We ran MACE-MPA-0 (machine-learned potential) on HfTa3Zr4 (#65) and found that its atomic volume is 21.1 Å³ per atom.

We ran MS2 on NbTa2W5 (#65) (remark: doubtful: it includes the strain energy of another functional's geometry) and found that its relative energy vs. I4/mmm ordering is 6.530 meV atom⁻¹.

When Mn2AlB2 MAB phase (Cmmm) (+2.4% biaxial strain in the (001) plane) is calculated with HSE, the calculated band gap is 0.00 eV. When unstrained Mn2AlB2 (Cmmm) is measured, the band gap is 0 eV (metallic, no gap).

We ran PBEsol+DMFT on Ba5Mn5O13 (P4/m) and found that its calculated band gap is 1.02 eV.

We ran r²SCAN-L on InTe-II (uniaxially strained by +2.4% along [111], zero transverse strain) and found that its average DOS within approximately ±0.2 eV of the Fermi level is 0.545 states/eV per atom, its mean magnitude of the group velocity on the Fermi surface is 8.287 10⁵ m/s, its total energy per atom referenced to zero strain is 3.312 meV atom⁻¹ and its uniaxial stress σ (positive in tension) is 1.560 GPa.

We ran r²SCAN+SOC on Ag2AuPd4 (#71) and found that its average DOS within approximately ±0.2 eV of the Fermi level is 0.742 states/eV per atom.

When AlO3Ti (#148) is calculated with GGA-PBEsol, the average DOS within approximately ±0.2 eV of the Fermi level is 0.390 states/eV per atom, the spin polarization around the Fermi energy is 97.61 % and the highest spin moment of any atom is 0.731 Bohr magnetons.

When CoNb8 (#69) (external pressure of 4 GPa) is calculated with HSE, the average DOS within approximately ±0.2 eV of the Fermi level is 0.814 states/eV per atom, the spin polarization around the Fermi energy is 6.24 % and the highest spin moment of any atom is 1.868 Bohr magnetons.

When C2H6Se2 (#19) is calculated with rVV10, the calculated band gap is 3.08 eV.

We ran r²SCAN+D3(BJ)-ATM on Sc4SbTe3 (Pmm2) and found that its ΔE_f is -1.35 eV per atom.

When GaHfNi (#189) is calculated with MVS, the average DOS within approximately ±0.2 eV of the Fermi level is 0.266 states/eV per atom.

When Lu2O2S (P-3m1) is calculated with GGA-PBEsol, the crystallographic density D_x is 9.089 g/cm³, the ⟨d_NN⟩ is 2.320 Å, the lattice parameter a is 3.684 Å, the lattice constant c is 6.436 Å and the mean distance between the lutetium site and the 4 closest atoms is 2.211 Å. In experiments on Lu2O2S (P-3m1), the density is 9.02 g/cm³ (hexagonal) and a = 3.709, c = 6.486 Å (La2O3 type).

We ran r²SCAN on Ag2CuSe4Sn (#82) and found that its ΔE_f is -0.27 eV per atom.

When Ni2Pd (#12) is calculated with DFT-LDA, the magnetization M is 0.56 μB/atom.

We ran WC on cubic Br3CsPb (#221) (remark: doubtful: it includes the strain energy of another functional's geometry) and found that its structural energy difference relative to the Pnma form is 14.16 meV atom⁻¹.

We ran WC on AgCrF2Te (#123) (↑↑↓ spin order) and found that its magnetization M is 0.23 μB/atom.

When Cs2MoI3Br3 (P-3m1) (+1% biaxial strain in the (0001) plane) is calculated with HSEsol, the highest spin moment of any atom is 1.786 Bohr magnetons.

We ran HISS on CaCu2GaY (#44) (using the CaYIr2Ga cell parameters) and found that its calculated band gap is 0.00 eV.

We ran MACE-MPA-0 (machine-learned potential) on Al4BP5 (#119) (using the Ga4BP5 cell parameters) and found that its Hill-averaged shear modulus G_H is 43.38 GPa, its Young's modulus E in the Hill approximation is 113.5 GPa, its C11 is 163.0 GPa, its C12 is 49.76 GPa, its C13 is 80.57 GPa and its C33 is 143.4 GPa.

When NbRu5Si4 (#123) is calculated with v2-sregTM, the average DOS within approximately ±0.2 eV of the Fermi level is 0.382 states/eV per atom.

When AuLaS2 (#58) is calculated with MACE-MPA-0 (machine-learned potential), the Hill-averaged shear modulus G_H is 14.85 GPa, the Young's modulus E in the Hill approximation is 40.18 GPa, the Poisson's ratio (Hill) is 0.353, the polycrystalline longitudinal sound velocity is 3.191 km/s, the polycrystalline transverse sound velocity is 1.520 km/s and the Debye temperature from elastic wave velocities is 172.2 K.

When CdCuO2 (#122) is calculated with GGA-PBEsol, the magnetization M is 0.23 μB/atom.

When GeO4W (#123) (external pressure of 6 GPa) is calculated with DFT-LDA, the average DOS within approximately ±0.2 eV of the Fermi level is 0.514 states/eV per atom.

We ran GGA-PBEsol on CoGe2 (#64) and found that its atomic volume is 14.1 Å³ per atom.